## tetragonal CuGaMnO4Zn (I-4, no. 82), start: HSE06
DFT (HSE06) results
energy gap Eg of the HSE06 starting point for one-shot GW: 0.60 eV

## rhombohedral Mg3NSb (R-3m, no. 166)
r²SCAN results
modulus of elasticity in shear: 47 GPa
Young's modulus (Y): 117 GPa

## rhombohedral Ni2VW (R-3m, no. 166)
r²SCAN results
density ρ: 11.90 g/cm^3
energy relative to competing phases: 93 meV per atom
cohesive energy: 5.57 eV per atom
Fermi-level density of states: 0.92 per eV per atom

## rock-salt BaS (Fm-3m)
AFQMC on cohesion (against r2SCAN) results
change in cohesive energy on going from DFT to auxiliary-field QMC: -0.02 eV per atom

## orthorhombic MoN4Sc2 (Pnma, no. 62)
PET-MAD, harmonic, on a structure that the potential relaxed and DFT didn't results
minimum optical mode frequency at Γ from a machine-learning force field (MLFF, imaginary modes negative): 82 cm-1
MLIP highest zone-center phonon frequency without the non-analytical correction: 921 cm-1
MLIP-predicted frequency of the softest cell-doubling mode (negative for an unstable mode): 59 cm-1
MLIP minimum phonon frequency ω_min (negative if imaginary, otherwise 0): 0 cm-1
upper limit of the phonon spectrum predicted by an ML potential: 928 cm-1
MLIP-predicted mean phonon wavenumber: 405 cm-1

## Bi2WO7 (P2)
r2SCAN+rVV10 results
highest magnetic moment on any atom: 0.60 μB
magnetisation μ0M: 0.00 T
energy change from FM to the most stable non-FM ordering: -4 meV per magnetic atom

## monoclinic MgO9V3 (C2/c, no. 15)
r²SCAN results
bulk modulus: 28 GPa

## orthorhombic Br2Co (Pnnm, no. 58), (010)-oriented surface
r2SCAN+rVV10 results
surface energy per unit area: 0.28 J/m^2

## cubic AlLi7Mg7P8 (F-43m, no. 216)
r2SCANh results
cell volume per atom: 18.1 Å³ per atom

## monoclinic BiPtS3 (P21/m, no. 11)
r2SCAN+rVV10 results
calculated smallest direct gap: 1.25 eV

## Pd7RhSe4S4 (P-4)
r²SCAN results
bulk modulus: 114 GPa

## tetragonal Cu7MnTi8 (P4mm, no. 99)
r²SCAN results
bulk modulus: 132 GPa

## monoclinic MoSe4Tl2 (C2, no. 5)
r2SCAN+rVV10 results
cell volume per atom: 27.4 Å³ per atom

## triclinic O18S6 (P-1, no. 2)
r2SCAN+D4 results
cell volume per atom: 13.4 Å³ per atom
experiment: O18S6 (Pna21): volume = 14.49 Å³/atom (diffraction)

## monoclinic AsBePSi (Cc, no. 9)
HSE06 results
calculated smallest direct gap: 1.71 eV

## Mn2SiO4 (R-3)
r2SCAN+U results
highest magnetic moment on any atom: 4.05 μB
magnetisation μ0M: 0.00 T
energy change from FM to the most stable non-FM ordering: -74 meV per magnetic atom
experiment: Mn2SiO4 (orthorhombic, Pnma): ordered moment = 5 μB (for Mn, 4.2 K)